First-principles data

When α-CdSO4 [Pmn21] (at 4 GPa) is calculated with M06-SX, the calculated Eg is 6.09 eV.

We ran HSE06 hybrid DFT on cubic Nb6PdGa [Pm-3] and found that its formation energy per atom is -0.21 eV atom⁻¹.

When tetragonal MgIn2Se4 [I-42m] is calculated with GAM (remark: without LO-TO splitting), the maximum zone-center phonon frequency (no LO-TO splitting) is 250 cm^-1.

When CsLaS2 [R3m] is calculated with TM, the mean atomic volume is 32.1 Å3/atom.

We ran PET-OMat-S (machine-learned potential) on orthorhombic Zn2Cd3SSe4 [Imm2] (remark: without LO-TO splitting) and found that its maximum zone-center phonon frequency (no LO-TO splitting) is 268 cm^-1.

We ran SevenNet-0 (machine-learned potential) on orthorhombic K2TlCl3 [Immm] (+1.5% biaxial strain in (100), no Poisson relaxation) (remark: without LO-TO splitting) and found that its maximum zone-center phonon frequency (no LO-TO splitting) is 125 cm^-1.

When trigonal InAl3P4 [P3m1] (shear strain of +6.75% between the [0001] and [1-100] directions) is calculated with HISS, the calculated Eg (direct) is 2.816 eV.

When Ga3Al5As4P4 [R3m] is calculated with GGA-PBEsol, the hole effective mass (harmonic mean over directions) is 0.245 m0, the polycrystalline shear modulus in the Voigt-Reuss-Hill approximation is 44.29 GPa, the polycrystalline Young's modulus (Hill) is 111.8 GPa, the stiffness matrix element C11 is 146.1 GPa and the stiffness matrix element C12 is 49.22 GPa.

We ran optB86b-vdW on Ir4N [Pm-3m] and found that its calculated Eg is 0.00 eV.

We ran GGA-PBEsol on cubic Hf3NbCN3 [Pm-3m] and found that its electronic density of states near the Fermi level (within about 0.2 eV) is 0.324 states/eV per atom.

When orthorhombic K3AlP2 [Ibam] (+1.6% (001) biaxial strain) is calculated with DSH, the calculated Eg (direct) is 1.912 eV.

We ran DFT-LDA on cubic HfTi3CN3 [Pm-3m] and found that its electronic density of states near the Fermi level (within about 0.2 eV) is 0.332 states/eV per atom.

We ran AM05 on cubic AlSb [F-43m] and found that its mean atomic volume is 29.7 Å3/atom. As measured, AlSb (F-43m) has a volume of 28.86 Å³/atom (diffraction).

When Rb2CdO2 [I4/mmm] is calculated with PBEsol+D3 (remark: without LO-TO splitting), the maximum zone-center phonon frequency (no LO-TO splitting) is 634 cm^-1.

We ran GGA-PBEsol on trigonal Ti3C2N [P-3m1] (+1.6% [1-100] uniaxial strain) (remark: without LO-TO splitting) and found that its maximum zone-center phonon frequency (no LO-TO splitting) is 690 cm^-1.

When ZnCd3As8 [P-3m1] is calculated with GGA-PBEsol, the isotropic aggregate VS is 1.775 km/s and the θD from the mean sound velocity is 216.0 K.